YSeF [P4/nmm]; r2SCAN; atomic volume: 17.7 A^3/atom; vs lab value: YSeF (Pnma): volume = 21.28 Å³/atom (diffraction)
FeAuTe4 [C2/m]; r²SCAN+rVV10; average Bader charge of Fe: 0.60 e; average Bader charge of Au: -0.28 e; average Bader charge of Te: -0.08 e